How well do first-principles methods describe C3H9Cl2N5 (P-1)?

Volume. Calculations give 10.33 Å³/atom with r2SCAN+rVV10. Experiment gives 10.61 Å³/atom (293 K, diffraction).